First-principles data

crystal  space group  system  method  result  measured
Bi5As4Te  Immm  at 2 GPa  r2SCAN meta-GGA  a-axis lattice constant 4.128 Å; length of lattice vector b 6.017 Å; lattice constant c 22.13 Å; D_calc 8.894 g/cm³; ⟨dNN⟩ 2.923 Å; shortest Te–neighbor distance in the first coordination shell 3.009 Å  -
IrAlO4  I41md  -  r2SCAN meta-GGA  a-axis lattice constant 6.271 Å; lattice constant c 5.979 Å; D_calc 8.001 g/cm³; ⟨dNN⟩ 1.890 Å; shortest Ir–neighbor distance in the first coordination shell 1.920 Å; distance from iridium to the furthest atom in its first coordination sphere 1.979 Å  -
Y4Hf3  I4/mmm  -  r2SCAN meta-GGA  a-axis lattice constant 3.284 Å; lattice constant c 36.12 Å; D_calc 7.597 g/cm³; ⟨dNN⟩ 3.228 Å; shortest Hf–neighbor distance in the first coordination shell 3.088 Å; distance from hafnium to the furthest atom in its first coordination sphere 3.471 Å  -
ScGa2AlN4  Pm  at 4 GPa  r2SCAN meta-GGA  a-axis lattice constant 5.169 Å; length of lattice vector b 3.223 Å; lattice constant c 5.599 Å; D_calc 4.761 g/cm³; ⟨dNN⟩ 1.919 Å; shortest Ga–neighbor distance in the first coordination shell 1.907 Å  -
Mg2STe  Fdd2  -  HSE06 hybrid DFT  a-axis lattice constant 8.583 Å; length of lattice vector b 8.584 Å; lattice constant c 11.98 Å; D_calc 3.134 g/cm³; ⟨dNN⟩ 2.549 Å  -
KSeO4  P-1  -  HSE06 hybrid DFT  a-axis lattice constant 5.398 Å; length of lattice vector b 6.262 Å; lattice constant c 6.959 Å; D_calc 2.764 g/cm³; ⟨dNN⟩ 1.769 Å; shortest O–neighbor distance in the first coordination shell 1.447 Å  -
MgCN2  R-3m  -1% uniaxial strain along [0001]  HSE06 hybrid DFT  a-axis lattice constant 3.286 Å; lattice constant c 13.95 Å; D_calc 2.457 g/cm³; ⟨dNN⟩ 1.462 Å; shortest N–neighbor distance in the first coordination shell 1.218 Å; distance from nitrogen to the furthest atom in its first coordination sphere 1.218 Å  unstrained MgCN2 (R-3m): a = 3.273, c = 14.128 Å (powder X-ray diffraction)
TaFe4Au  F-43m  -  GGA-PBEsol  a-axis lattice constant 6.696 Å; D_calc 13.30 g/cm³; ⟨dNN⟩ 2.496 Å  -
CdHg3Zn4S8  P3m1  -  r2SCAN meta-GGA  a-axis lattice constant 3.972 Å; lattice constant c 26.43 Å; D_calc 5.668 g/cm³; ⟨dNN⟩ 2.403 Å  -
SnSi2  Pm  -  GGA-PBEsol  a-axis lattice constant 7.111 Å; length of lattice vector b 4.102 Å; lattice constant c 10.02 Å; D_calc 3.975 g/cm³; ⟨dNN⟩ 2.436 Å; interaxial angle β in the conventional cell 90.24 deg  -
Sc2Co9Ga  P4/mmm  -  r2SCAN meta-GGA  a-axis lattice constant 3.685 Å; lattice constant c 10.95 Å; D_calc 7.705 g/cm³; ⟨dNN⟩ 2.551 Å  -
PdIn  Pm-3m  -  r2SCAN meta-GGA  a-axis lattice constant 3.272 Å; D_calc 10.49 g/cm³; ⟨dNN⟩ 2.833 Å; shortest In–neighbor distance in the first coordination shell 2.833 Å; distance from indium to the furthest atom in its first coordination sphere 2.833 Å  a = 3.243 Å
C18H10Cl2O2S2  P-1  -0.75% uniaxial strain along [100]  HSE06+D3  a-axis lattice constant 3.912 Å; length of lattice vector b 8.857 Å; lattice constant c 11.27 Å; D_calc 1.684 g/cm³; ⟨dNN⟩ 1.264 Å; shortest O–neighbor distance in the first coordination shell 1.224 Å  C18H10Cl2O2S2 (P-1): a = 3.861, b = 8.825, c = 11.232 Å (single crystal, 130 K, single-crystal X-ray diffraction, on the paper's own axes)
W3MoO12  Pmm2  -1% biaxial strain in the (010) plane  r2SCAN meta-GGA  a-axis lattice constant 5.258 Å; length of lattice vector b 10.71 Å; lattice constant c 3.939 Å; D_calc 6.282 g/cm³; ⟨dNN⟩ 1.820 Å; shortest Mo–neighbor distance in the first coordination shell 1.710 Å  -
Hg5Se4Te  P3m1  -  GGA-PBEsol  a-axis lattice constant 4.397 Å; lattice constant c 35.98 Å; D_calc 7.972 g/cm³; ⟨dNN⟩ 2.679 Å  -
NiIn4Ag  P4/mmm  +1% biaxial strain in the (001) plane  r2SCAN meta-GGA  a-axis lattice constant 3.149 Å; lattice constant c 12.62 Å; D_calc 8.309 g/cm³; ⟨dNN⟩ 2.895 Å; shortest Ag–neighbor distance in the first coordination shell 3.056 Å; distance from silver to the furthest atom in its first coordination sphere 3.149 Å  -
Ba4NiAgO8  Cmmm  -2% uniaxial strain along [100]  r2SCAN meta-GGA  a-axis lattice constant 5.638 Å; length of lattice vector b 13.06 Å; lattice constant c 5.797 Å; D_calc 6.564 g/cm³; ⟨dNN⟩ 2.162 Å; shortest Ba–neighbor distance in the first coordination shell 2.646 Å  -
MnAl2Ga  P6_3/mmc  spins parallel  GGA-PBEsol  a-axis lattice constant 4.122 Å; lattice constant c 7.871 Å; D_calc 5.123 g/cm³; ⟨dNN⟩ 2.474 Å  -
Sc3S2  R-3m  -4.5% biaxial strain in the (10-10) plane  r2SCAN meta-GGA  a-axis lattice constant 3.654 Å; lattice constant c 25.17 Å; D_calc 3.558 g/cm³; ⟨dNN⟩ 2.534 Å; shortest Sc–neighbor distance in the first coordination shell 2.534 Å; distance from scandium to the furthest atom in its first coordination sphere 2.579 Å  -
Ru3Al2Si  Cmmm  +4.5% biaxial strain in the (100) plane  r2SCAN meta-GGA  a-axis lattice constant 4.053 Å; length of lattice vector b 13.08 Å; lattice constant c 3.085 Å; D_calc 7.825 g/cm³; ⟨dNN⟩ 2.550 Å; shortest Si–neighbor distance in the first coordination shell 2.547 Å  -
lithium ytterbium oxide (LiYbO2)  I4_1/amd  -  r2SCAN meta-GGA  a-axis lattice constant 4.342 Å; lattice constant c 10.00 Å; D_calc 7.470 g/cm³; ⟨dNN⟩ 2.186 Å  a = 4.387, c = 10.067 Å (single crystal, diffraction)
NiCo2Ge2  P4/mbm  -  r2SCAN meta-GGA  a-axis lattice constant 6.660 Å; lattice constant c 2.689 Å; D_calc 8.959 g/cm³; ⟨dNN⟩ 2.366 Å; shortest Co–neighbor distance in the first coordination shell 2.330 Å; distance from cobalt to the furthest atom in its first coordination sphere 2.903 Å  -
LiH3O2  C2/m  +1.5% biaxial strain in the (001) plane  HSE06+D3  a-axis lattice constant 7.378 Å; length of lattice vector b 8.315 Å; lattice constant c 3.093 Å; D_calc 1.575 g/cm³; ⟨dNN⟩ 1.148 Å; shortest O–neighbor distance in the first coordination shell 0.967 Å  LiH3O2 (C2/m): a = 7.37, b = 8.26, c = 3.19 Å (diffraction, on the paper's own axes); unstrained LiH3O2 (monoclinic, C2/m): density = 1.51 g/cm³
LaYScGaC  Pmmm  -  r2SCAN meta-GGA  a-axis lattice constant 4.536 Å; length of lattice vector b 5.004 Å; lattice constant c 15.12 Å; D_calc 5.144 g/cm³; ⟨dNN⟩ 2.578 Å; shortest Sc–neighbor distance in the first coordination shell 2.268 Å  -